formula; space group; case; functional; remark; highest phonon wavenumber at q = 0 (without LO–TO splitting) [cm⁻¹]; measured
cubic MgCu2; Fd-3m, #227; -; EAM (force field); without LO-TO splitting; 286; -
KCl; -; -; PET-MAD-S 1.6 (machine-learned potential); without LO-TO splitting; 147; highest zone-centre phonon = 145.4 cm⁻¹
L12-ordered Fe3Pd; -; -; BLYP; without LO-TO splitting; 232; -
rhombohedral AgLiTa2O6; R3, #146; on the lattice of NaLiTa2O6; PBE; without LO-TO splitting; 892; -
monoclinic WSSe; Pm, #6; -3.6% biaxial strain in the (001) plane; PBE+D3(BJ); without LO-TO splitting; 433; WSSe (Janus 2H-type monolayer, P3m1): highest zone-centre phonon = 420 cm⁻¹ (monolayer, 298 K, Raman)
TiNF; F-43m; on the lattice of HfNF; PET-MAD-S 1.6+D3(BJ) (machine-learned potential); without LO-TO splitting; 447; -
orthorhombic Mo2S3Te; Imm2, #44; -; SevenNet-0+D3(BJ) (machine-learned potential); without LO-TO splitting; 461; -
GeSiC2; P63mc; -; PET-OMat-S+D3(BJ) (machine-learned potential); without LO-TO splitting; 889; -
monoclinic Na2CoPbO4; C2/m, #12; -; PET-OMat-S (machine-learned potential); without LO-TO splitting; 490; -
pyrochlore Hg2Nb2O7; -; -; MACE-MPA-0 (machine-learned potential); without LO-TO splitting; 810; -
rhombohedral Sb; R-3m, #166; +0.75% uniaxial strain along [0001]; PET-OMat-S (machine-learned potential); without LO-TO splitting; 149; unstrained Sb (rhombohedral beta-antimony, R-3m): highest zone-centre phonon = 150.1 cm⁻¹ (Raman microscopy)
trigonal HfZrS3Se; P3m1, #156; +3.6% biaxial strain in the (0001) plane; optB88-vdW; without LO-TO splitting; 301; -